DFT results

Q: What does DFT-r2SCAN give for CaRh2 (space group Fd-3m, #227)?
A: The a is 7.502 Å.
When it is measured, a = 7.533 Å (powder).